Simulation summary

When eta2-AlCu ((100) in-plane biaxial strain of +2.4%) is calculated with DFT-PBE, the volume is 14.6 Å³/atom. When unstrained AlCu (C2/m) is measured, the volume is 14.03 Å³/atom (diffraction). We ran DFT-PBEsol on NbW2Mo2 in Fmmm (+1% biaxial strain in the (100) plane) and found that its longest distance from Nb to its first shell of neighbours is 3.252 Å and its strain normal to the (100) plane is -0.727 %.